DFT results

When sodium thallium oxide (NaTlO) (#186) (+0.5% biaxial strain in the (0001) plane) is calculated with DFT (r2SCAN), the V/N is 20.2 Å³ per atom.
When intermetallic Li₅In₄ (#164) (+2.4% uniaxial strain along [11-20]) is calculated with DFT-PBEsol, the V/N is 19.0 Å³ per atom.
When zinc-blende AlP (F-43m) (-0.8% biaxial strain in the (110) plane) is calculated with DFT-PBE, the V/N is 20.6 Å³ per atom.
We ran PBE+D3(BJ) on In2Ga2Se3Te (P3m1) (-2.4% biaxial strain in the (0001) plane) and found that its V/N is 27.3 Å³ per atom.
We ran SevenNet-l3i5 (machine-learned potential) on intermetallic Au₂Ga₅ (#139) (at 8 GPa) and found that its V/N is 16.8 Å³ per atom.
When Sm5Co2Ni15Ge8 (Amm2) is calculated with DFT-PBE, the V/N is 15.2 Å³ per atom.
We ran SevenNet-l3i5 (machine-learned potential) on HfTa3NbC5 (I4mm) (+0.75% biaxial strain in the (100) plane) and found that its V/N is 11.7 Å³ per atom.
When Heusler MnRh₂Ge is calculated with DFT-PBE, the V/N is 14.0 Å³ per atom.
We ran DFT-PBEsol on CuInSnO4 (Pmc21) and found that its V/N is 11.9 Å³ per atom.
We ran DFT-PBE on Pb2SSe (R-3m) (+4.5% uniaxial strain along [0001]) and found that its V/N is 28.9 Å³ per atom.
We ran EAM (force field) on AlCu (Pm-3m) and found that its V/N is 14.0 Å³ per atom. As measured, AlCu (C2/m) has a volume of 14.03 Å³/atom (diffraction).
When tin vanadium germanide (SnVGe₂) (#25) is calculated with MACE-MPA-0 (machine-learned potential), the V/N is 23.3 Å³ per atom.
We ran MACE-MPA-0 (machine-learned potential) on intermetallic TaTiIr₂ (#123) and found that its V/N is 15.4 Å³ per atom.
We ran PBEsol+D3 on vacancy-ordered double perovskite Cs2SnCl6 (Fm-3m) and found that its V/N is 28.6 Å³ per atom. Experiment gives it a volume of 30.77 Å³/atom (diffraction).
We ran MACE-MPA-0+D3(BJ) (machine-learned potential) on trigonal elemental selenium (#154) (-1% biaxial strain in the (0001) plane) (remark: doubtful: it relaxed to a cell whose proportions differ from the given one's by over 8%) and found that its V/N is 28.4 Å³ per atom. In experiments on unstrained Se (P3221), the volume is 27.10 Å³/atom (diffraction).
We ran AM05 on intermetallic W₃Ag (#10) and found that its V/N is 15.9 Å³ per atom.
We ran BLYP on ruthenium vanadium oxide (RuVO₄) (#65) and found that its V/N is 10.6 Å³ per atom.
When intermetallic Cu₅In (#25) is calculated with DFT-PBEsol, the V/N is 13.2 Å³ per atom.
When Ge₂SiN₄ (#9) (-1.5% biaxial strain in the (001) plane) is calculated with PET-OMat-S (machine-learned potential), the V/N is 10.8 Å³ per atom.
When titanium molybdenum nitride (TiMo₃N₄) (#10) (+0.8% biaxial strain in the (001) plane) is calculated with SevenNet-l3i5 (machine-learned potential), the V/N is 10.2 Å³ per atom.
When simple cubic elemental antimony (at 0.5 GPa) is calculated with DFT-PBEsol, the V/N is 28.5 Å³ per atom. In experiments on Sb (Pm-3m) at ambient pressure, the volume is 31.55 Å³/atom (diffraction).
When HfZr₂GeO₈ (#38) is calculated with CHGNet 0.3.0 (machine-learned potential), the V/N is 11.5 Å³ per atom.
When tantalum tin sulfide (TaSnS₄) (#65) (at 3 GPa) is calculated with SevenNet-0 (machine-learned potential), the V/N is 22.3 Å³ per atom.
When AgNiP (Pnma) is calculated with DFT (LDA), the V/N is 13.2 Å³ per atom.